DFT results

LDA predicts that In substituting for Al (next to 12 Al) in ZnAl2 (P-3m1) (1 in 16) (remark: doubtful: it includes the strain energy of another functional's geometry) has an energy of substitution of 0.8 eV.
PBE predicts that the (100) LaNiBP surface (No. 129) (10.1 Å film) has a D(E) averaged from about 0.2 eV below to about 0.2 eV above EF of 0.432 states/eV per atom.
r2SCAN predicts that the (11-20) Sn2GeSi surface (No. 160) (4.3 Å film, hydrogen-capped) has an ionization potential of 5.1 eV.
PET-MAD-S 1.6 (machine-learned potential) predicts that TaVF (No. 8) (remark: doubtful: it relaxed to a cell whose proportions differ from the given one's by over 8%) has a polycrystalline shear modulus in the Voigt-Reuss-Hill approximation of 72.32 GPa, a Young's modulus (Voigt–Reuss–Hill average) of 187.0 GPa, a Poisson's ratio (Hill) of 0.293, a polycrystalline P-wave velocity of 4.909 km/s, a vt (polycrystal) of 2.655 km/s and a θD^el of 370.2 K.
PBE predicts that neutral V_Ti in TiWC (No. 156) (27-atom cell) has a D(E) averaged from about 0.4 eV below to about 0.4 eV above EF of 0.528 states/eV per atom.
PBE gives the (11-20) In2GaAlN4 surface (No. 156) (6.7 Å film) an EA of 4.5 eV.
PBE+D3(BJ) predicts that AlGaPAs (No. 160) (remark: doubtful: the cell and its end members may not have kept one structure) has an Al2PAs–Ga2PAs mixing energy (R3m endmembers as reference) of 10.71 meV/atom.
LDA predicts that orthorhombic TaNi3 has a D(E) averaged from about 0.2 eV below to about 0.2 eV above EF of 0.624 states/eV per atom.
MS2 gives a (111)-oriented slab of Mo (about 13 Å thick) a calculated Eg of 0.0 eV.
PBE predicts that the (11-20) NiAs-type CrSb surface (No. 194) (8.0 Å film) has a net magnetization of 1.5 μB per atom.
PBE gives Hf2N2S (P63/mmc) a hole effective mass mh* harmonically averaged over directions of 0.433 m_e, a polycrystalline shear modulus in the Voigt-Reuss-Hill approximation of 73.44 GPa, a Young's modulus (Voigt–Reuss–Hill average) of 192.7 GPa, an elastic stiffness coefficient c11 of 283.2 GPa and an elastic stiffness coefficient c12 of 158.3 GPa.
PBEsol predicts that the (10-10) NiAs-type MgTe surface (No. 194) (10.9 Å film) has an E_surf of 0.5 J/m2.
PBEsol gives MgZn3O4 (No. 221) a calculated density of 6.108 g/cm³, a mean nearest-neighbour (NN) spacing of 2.130 Å, a unit cell dimension a of 4.260 Å, a mean Zn–neighbor distance (6 nearest neighbors) of 2.130 Å and a mean Mg–neighbor distance (6 nearest neighbors) of 2.130 Å.
PBEsol gives YInAl2O6 (No. 146) a unit cell dimension a of 5.270 Å, a lattice parameter c of 13.60 Å, a calculated density of 5.385 g/cm³, a mean nearest-neighbour (NN) spacing of 1.981 Å and a mean Al–neighbor distance (6 nearest neighbors) of 1.962 Å.
PBE predicts that neutral V_Cu in AuCuSnBi (No. 156) (36-atom cell) has a D(E) averaged from about 0.4 eV below to about 0.4 eV above EF of 0.416 states/eV per atom.
As measured, RhSn (P213) has a volume of 16.90 Å³/atom (diffraction). PBEsol gives RhSn (P213) an average volume per atom of 17 Å³/atom.
WC predicts that a (0001)-oriented slab of Au2Ag (about 14 Å thick ({111} on the underlying cubic axes)) has a workfunction of 5.1 eV.
r2SCAN gives neutral V_Zn in Cd3ZnTe4 (No. 38) (32-atom cell) a calculated widest band gap in the vicinity of the Fermi level of 1.353 eV and a calculated energy gap between occupied and unoccupied states of 0.000 eV.
PET-OMat-S+D3(BJ) (machine-learned potential) predicts that Nb_W (next to 3 S and 3 Te) in W2S2SeTe (No. 156) (1 in 8) has an energy of substitution of -1.0 eV.
MEAM (force field) predicts that the (110) CrCo surface (No. 123) (8.6 Å film) has an E_surf of 1.9 J/m2.
r2SCAN gives the (100) TaMo2 surface (No. 69) (7.9 Å film) a D(E) averaged from about 0.2 eV below to about 0.2 eV above EF of 1.015 states/eV per atom.
PBEsol gives the (11-20) Zn5Se2Te3 surface (No. 160) (8.4 Å film) an ionization potential of 5.3 eV.
PBE predicts that the (11-20) surface of CuPt-ordered InGaSb2 (R3m) (11.2 Å film) has an ionization potential of 4.5 eV.
PBE gives a neutral Fe vacancy (next to 6 Co and 2 Fe) in CoFe (C2/m) (24-atom cell) an average outward movement of the atoms coordinating the defect site of -0.036 Å and a maximum displacement of a host atom from its unrelaxed position of 0.063 Å.